formula	symmetry	case	experimental value	method	remark	calculated band gap [eV]
cubic LaAlO3	Pm-3m	-4.5% uniaxial strain along [111], other dimensions held	unstrained LaAlO3 (perovskite, R-3c): band gap 5.6 eV	GW (G₀W₀@PBE)	-	4.53
YAlO3	R-3	pressurized to 2 GPa	-	DFT (PBEsol)	-	4.79
WMnZn	Ama2	-	-	RPBE	-	0.00
AlB3N4	P-6m2	-	-	PBE+D3(BJ)	-	2.37
Zintl phase NaTl	-	+1% isotropic strain within the (110) plane	-	DFT (PBEsol)	-	0.00
Ga4PN3	P-43m	-	-	r2SCAN meta-GGA	doubtful: the gap is so narrow that the bands may be crossed or inverted	0.14
Sr2TiMnO6	P4/mmm	+2% uniaxial strain along [100]	-	DFT-LDA	not the ground state	0.00
MgZn3S4	P3m1	-0.75% biaxial strain in the (0001) plane	Zn0.75Mg0.25S (alloy, P63mc): band gap 3.95 eV (film, 300 K, optical transmission)	r²SCAN+D3(BJ)	-	2.95
Si2N2O	Cmc21	+2% uniaxial strain along [100]	-	PBE0@PBE	-	7.16
CdCl2	R-3m	-	band gap 6.4 eV (single crystal, near-normal-incidence reflectance)	PBE+D3(BJ)	-	3.41
In3Al2As2Sb3	Imm2	-2.25% isotropic strain within the (001) plane	-	TPSS	doubtful: the gap is so narrow that the bands may be crossed or inverted	0.11
Zn4SSeTe2	P-42m	-	-	HSE06 hybrid DFT	-	1.95
SnGe2N4	R3m	-	-	HSE06@PBE	-	2.12
R-Nb2O5	-	-	Nb2O5 (phase not stated): band gap 3.4 eV (approximate)	DFT-LDA	-	2.16
LuOCl	P4/nmm	lattice fixed to that of LaOCl	-	DFT-LDA	-	3.96
BaCaRe2H18	P-3m1	under uniaxial strain of +3.6% in the [0001] direction	-	DFT (PBE)	-	3.57
GeC	R-3m	pressurized to 3 GPa	-	GLLB-SC	-	1.53
Mg3Zn3SSe5	P3m1	on the lattice of Cd3Zn3SSe5	-	DFT (PBE)	-	1.66
Si3SnC2	P321	-	-	rSCAN	-	1.12
Sc2Ge2Se2S3	P3m1	+0.5% biaxial strain in the (0001) plane	-	PBEsol0	-	1.93
CdTe	-	applied [110]–[001] shear of +3%	unstrained CdTe (F-43m): band gap 1.45 eV (298 K)	PBE+D3(BJ)	-	0.67
Y2NiCoO6	P-6m2	-	-	HSE06 hybrid DFT	not the ground state	0.00
Ge5C7	Cm	-2.25% isotropic strain within the (010) plane	-	GFN1-xTB (tight binding)	-	0.00
Ge3Si3N8	C2	under uniaxial strain of +0.5% in the [100] direction	-	DFT (PBE)	-	2.72